DFT results

* 4Hb-tantalum diselenide in P6₃/mmc, under biaxial strain of -2.4% in the (101̄0) plane: rev-vdW-DF2 volume 20.9 Å³ per atom [measured: unstrained TaSe2 (P63/mmc): volume = 21.75 Å³/atom (diffraction)]